Simulation summary

Q: What does LDA (VWN) give for 2H-silicon carbide (P6₃mc) (+1% axial strain along [112̄0] at fixed cross-section)?
A: The calculated minimum direct band gap is 3.780 eV.
When unstrained SiC (3C, F-43m) is measured, the smallest direct gap is 6.0 eV (298 K).

Task: estimate the DFT (LDA) result for Cu3 Ti1 (P4/mmm).
Answer: formation energy 0.0 eV atom⁻¹

Q: What does AM05 give for Ni1 P1 Sr1 (P6̄m2)?
A: The mean density of states in a window of roughly ±0.2 eV centred on EF is 0.615 states/eV per atom and the average band velocity magnitude at EF is 4.393 10⁵ m/s.

Task: estimate the DFT-HSE06 result for Tl2AgRhH6 (P-3m1).
Answer: ρ_calc 7.080 g/cc, mean NN distance 1.955 angstrom, a-axis length 5.634 angstrom, unit cell dimension c 5.338 angstrom and average Tl-site bond length (9 nearest neighbors) 2.869 angstrom

Q: What does DFT (LDA) give for Al2 Hf1 (P6/mmm)?
A: The mean density of states in a window of roughly ±0.4 eV centred on EF is 0.501 states/eV per atom.

Task: estimate the DFT-r2SCAN result for Ag1 Au1 K2 Te2 (P6̄m2).
Answer: softest optical mode frequency at q = 0 (negative if unstable) 33.13 cm-1

Q: What does DFT-r2SCAN give for Mg2 O3 Zn1 (I4/mmm) (under uniaxial strain of +2.4% in the [110] direction)?
A: The E(ε) − E(0) is 3.405 meV atom⁻¹ and the longitudinal stress in uniaxial tension (+) or compression (−) is 4.757 GPa.

Task: estimate the DFT-PBEsol result for Ag4 As3 Ba2 Sb1 Sr2 (Cm) (remark: doubtful: it relaxed to a cell whose proportions differ from the given one's by over 8%).
Answer: mean density of states in a window of roughly ±0.4 eV centred on EF 0.118 states/eV per atom and ΔE_mix vs. P3̄m1 BaSrAg₂Sb₂ and P3̄m1 BaSrAg₂As₂ 8.567 meV atom⁻¹

Q: What does DFT-PBEsol give for cubic perovskite calcium tin oxide?
A: The bulk modulus B is 162 GPa.
Experiment gives CaSnO3 (Pnma) a bulk modulus of 166 GPa (powder, ultrasonic interferometry).

Task: estimate the DFT-PBEsol result for Ga1 Mo1 Ni1 (Imma).
Answer: mean density of states in a window of roughly ±0.2 eV centred on EF 0.560 states/eV per atom, G_VRH 114.6 GPa, VRH Young's modulus 294.9 GPa, orientationally averaged unscreened plasma frequency 3.482 eV, orientationally averaged ρλ figure of merit 14.45 10⁻¹⁶ Ω m² and Poisson's ratio (Hill) 0.286

Task: estimate the vdW-DF2 result for Nb1 Ti2 Zn1 (I4/mmm).
Answer: formation energy 0.0 eV atom⁻¹

Q: What does MACE-MPA-0 (machine-learned potential) give for ZrVN (P3m1)?
A: The C44 is 16.06 GPa, the Poisson's ratio (Hill) is 0.392, the isotropic aggregate VP is 5.314 km/s, the polycrystalline transverse sound velocity is 2.244 km/s and the Debye characteristic temperature from elastic data is 318.8 K.

Task: estimate the PET-MAD-S 1.6 (machine-learned potential) result for Sc2AlN3 (P-3m1).
Answer: atomic volume 10 Å3/atom

Task: estimate the DFT-r2SCAN result for Cu1 Ga1 Pd1 Ru1 (Pmmm).
Answer: room-temperature resistivity 16 uOhm cm

Task: estimate the DFT-r2SCAN result for Au1 Cu1 O4 Pb2 (P4/mmm) (same cell size and shape as Ba₂CuAuO₄).
Answer: mean density of states in a window of roughly ±0.2 eV centred on EF 0.502 states/eV per atom

Task: estimate the r²SCAN+D4 result for InGaO₃ II (under uniaxial strain of -2.25% in the [112̄0] direction).
Answer: softest optical mode frequency at q = 0 (negative if unstable) 85.21 cm-1, average high-frequency dielectric constant 4.053 and polarization-averaged long-wavelength refractive index 2.013

Q: What does PET-OMAD-S (machine-learned potential) give for Ga1 Hf3 (Pm3̄n)?
A: The bulk modulus B is 106 GPa.

Task: estimate the DFT-r2SCAN result for C3 Ge2 Si4 Ta1 (Cm).
Answer: atomic volume 14 Å3/atom

Q: What does DFT-HSE06 give for Pb2 Pt3 Si1 Ti3 (P3m1)?
A: The calculated band-gap energy is 1.1 eV.

Q: What does DFT-PBEsol give for AgAlO2 (Pna21) (+3% uniaxial strain along [001])?
A: The atomic volume is 13 Å3/atom.
As measured, unstrained AgAlO2 (Pna21) has a volume of 12.73 Å³/atom (diffraction).

Q: What does DFT-r2SCAN give for Al1 In1 N4 Sc2 (P3m1)?
A: The hole eff. mass (directional harmonic avg.) is 0.649 m_0.

Task: estimate the DFT-r2SCAN result for Hg3 S1 Se2 (P31m).
Answer: formation energy -0.2 eV atom⁻¹

Q: What does DFT-r2SCAN give for Cu1 Hf1 In1 Mg1 (Imm2)?
A: The atomic volume is 19 Å3/atom.

Task: estimate the GW (G₀W₀@r²SCAN) result for 3R-molybdenum ditelluride (R3m) ((0001) biaxial strain, ε = +1.5%).
Answer: calculated band-gap energy 1.0 eV
In experiments on unstrained MoTe2 (2H), the band gap is 1.0 eV (approximate value).